{"compound": "SrGeP2O8", "space_group": "C2/m", "method": "HSE", "remark": "doubtful: it includes the strain energy of another functional's geometry", "E_form [eV/atom]": -2.51}
{"compound": "LaBi2", "space_group": "Cmcm", "method": "r²SCAN", "remark": "doubtful: it includes the strain energy of another functional's geometry", "E_form [eV/atom]": -0.83}
{"compound": "PdSe", "space_group": "P63/mmc", "method": "DFT-LDA", "E_form [eV/atom]": -0.30}
{"compound": "AuZn2Ge", "space_group": "P4/mmm", "method": "GGA-PBEsol", "E_form [eV/atom]": 0.01}
{"compound": "C15 ZrMo2", "observed": "formation enthalpy -17.4 kJ/mol (powder, high-temperature direct synthesis calorimetry)", "method": "MACE-MPA-0 (machine-learned potential)", "E_form [eV/atom]": -0.14}
{"compound": "SrPdGa", "space_group": "P-62m", "method": "AM05", "E_form [eV/atom]": -0.56}
{"compound": "PbS2 (lead(IV) sulfide)", "space_group": "I4/mcm", "method": "MS2", "remark": "doubtful: it includes the strain energy of another functional's geometry", "E_form [eV/atom]": -0.33}
{"compound": "Cs2SnClBr5", "space_group": "I4mm", "method": "LAK", "remark": "doubtful: it includes the strain energy of another functional's geometry", "E_form [eV/atom]": -1.65}
{"compound": "MgY2GaO", "space_group": "P4/mmm", "method": "GGA-PBEsol", "E_form [eV/atom]": -1.39}
{"compound": "TiAu4", "space_group": "C2/m", "method": "GGA-PBEsol", "E_form [eV/atom]": -0.27}
{"compound": "TaGe2 (tantalum digermanide)", "space_group": "Pnma", "method": "MACE-MPA-0 (machine-learned potential)", "E_form [eV/atom]": -0.17}
{"compound": "L12 Ni3Ge", "space_group": "Pm-3m", "observed": "formation enthalpy -117 kJ/mol", "method": "HSE", "E_form [eV/atom]": -0.25}
{"compound": "Ru2CoAl3", "space_group": "P4/mmm", "method": "r2SCAN-L", "E_form [eV/atom]": -0.64}
{"compound": "Au3NbS3Se", "space_group": "R3m", "method": "DFT-LDA", "remark": "doubtful: it includes the strain energy of another functional's geometry", "E_form [eV/atom]": -0.37}
{"compound": "BaLuAuS2Te", "space_group": "Cmcm", "method": "GGA-PBEsol", "E_form [eV/atom]": -1.41}
{"compound": "Ba2CoAuN2", "space_group": "Pmmm", "method": "r²SCAN", "remark": "doubtful: it includes the strain energy of another functional's geometry", "E_form [eV/atom]": -0.47}
{"compound": "In2BiSe", "space_group": "Fd-3m", "method": "vdW-DF3-opt1", "remark": "doubtful: it includes the strain energy of another functional's geometry", "E_form [eV/atom]": -0.17}
{"compound": "Ba3Mg4La", "space_group": "P4/mmm", "method": "HSE", "remark": "doubtful: it includes the strain energy of another functional's geometry", "E_form [eV/atom]": -0.09}
{"compound": "Mg3Y4Ga", "space_group": "P4/mmm", "method": "r²SCAN", "E_form [eV/atom]": -0.27}
{"compound": "La3O4At", "space_group": "P4/mmm", "method": "GGA-PBEsol", "E_form [eV/atom]": -3.26}
{"compound": "YCrRh6", "space_group": "P4/mmm", "method": "DFT-LDA", "E_form [eV/atom]": -0.29}
{"compound": "AlTi4W5", "space_group": "P4/mmm", "method": "HSE", "E_form [eV/atom]": 0.15}
{"compound": "Fe2MnPd", "space_group": "Fm-3m", "method": "SevenNet-l3i5 (machine-learned potential)", "E_form [eV/atom]": 0.12}
{"compound": "NbFe2Au8", "space_group": "C2/m", "method": "PET-OMat-S (machine-learned potential)", "E_form [eV/atom]": 0.04}
{"compound": "V3Al", "space_group": "Pm-3n", "method": "r²SCAN", "E_form [eV/atom]": -0.16}
{"compound": "Ta5WMn4", "space_group": "P4/mmm", "method": "rMS-RPBEl", "remark": "doubtful: it includes the strain energy of another functional's geometry", "E_form [eV/atom]": -0.21}
{"compound": "Re2MoS6", "system": "two-dimensional crystal", "method": "r²SCAN", "E_form [eV/atom]": -0.53}
{"compound": "Cs2KVBr6", "space_group": "Fm-3m", "method": "MACE-MPA-0 (machine-learned potential)", "E_form [eV/atom]": -1.59}
{"compound": "Pb3Sn2HgS6", "space_group": "C2/m", "method": "PET-MAD-S 1.6 (machine-learned potential)", "E_form [eV/atom]": -0.51}
{"compound": "Ta2MoO6", "space_group": "P-31m", "method": "HSE", "E_form [eV/atom]": -2.39}
{"compound": "AgSnBi", "space_group": "I4mm", "method": "BEEF-vdW", "E_form [eV/atom]": 0.08}
{"compound": "Sc3Ge4", "space_group": "Cmcm", "method": "MACE-MPA-0 (machine-learned potential)", "E_form [eV/atom]": -0.70}